DFT results

## Rb2NaScBr6 in I4/m, neutral H_i, vs. pure elements, 30 atoms/cell
r2SCAN+rVV10 results
remark: doubtful: it includes the strain energy of another functional's geometry
energy of formation: 2.24 eV

## Ba6O5F in C2/m, P_O (site 2 of 3), 1 out of 15
HSE06 results
DOS near E_F (about ±0.4 eV): 0.149 states/eV per atom

## ZrIr3B4 in P6_3/m, C_B (6-fold site), 1 out of 16
r2SCAN+D3(BJ) results
DOS near E_F (about ±0.4 eV): 0.259 states/eV per atom

## (0 1 0)-oriented ScNbO4 surface in C2/c, slab thickness = 15.7 Å
r2SCAN+D3(BJ)-ATM results
remark: doubtful: the cells may differ in a second way, such as a distortion that only some of them made, so their differences needn't come from the stated change
calculated bandgap energy: 3.77 eV
observed: bulk ScNbO4 (monoclinic wolframite-type, P2/c): band gap 4.8 eV (powder, UV-vis diffuse reflectance)

## W5TaMo3 in Imm2
EAM (force field) results
isotropic shear modulus μ (Hill approximation): 132.6 GPa
polycrystalline Young's modulus (Hill): 343.2 GPa
Γ-point frequency of the computational cell's topmost phonon branch: 239.6 cm-1
alloy formation enthalpy from the I4/mmm parent compounds W5Mo4 and W5Ta4: -13.27 meV/atom
ν (Hill average): 0.295
longitudinal sound velocity v_l (polycrystalline): 5.339 km s⁻¹

## Sc4ZrRu5 in P4/mmm
PBEsol results
stiffness matrix element C33: 287.1 GPa
stiffness matrix element C44: 51.62 GPa
ν (Hill average): 0.321
longitudinal sound velocity v_l (polycrystalline): 5.623 km s⁻¹
v_t (polycrystal): 2.889 km s⁻¹
Debye temperature from elastic constants: 381.6 K

## V2Ru3Zn in P4/mmm
PBEsol results
DOS near E_F (about ±0.4 eV): 0.688 states/eV per atom

## TaWS4 in Pmmn, neutral V_S (next to 2 Ta and 1 W), simulation box of 24 atoms
r2SCAN+D3(BJ) results
average outward movement of the atoms coordinating the defect site: -0.100 Å
greatest distance moved by any host atom: 0.113 Å

## (1 0 0)-oriented ordered AlP0.4As0.2Sb0.4 surface in Imm2, slab thickness = 4.1 Å
TASK results
ionization potential: 5.90 eV

## Fe2GaAl in Pm-3m, neutral Fe-on-Ga antisite (site 2 of 2), 32-atom cell
r2SCAN results
DOS near E_F (about ±0.4 eV): 0.762 states/eV per atom
spin polarization near E_F: -58.99 %
total spin magnetic moment of the cell: 37.36 μB
largest atomic spin magnetic moment: 2.911 μB

## BeCdGeO4 in I-4, In_Ge, 1 out of 5
PBEsol results
substitution energy E_sub: 3.74 eV

## (1 0 0)-oriented BaSn2Te3 surface in C2/c, slab thickness = 14.0 Å
HSE06 results
EA: 4.28 eV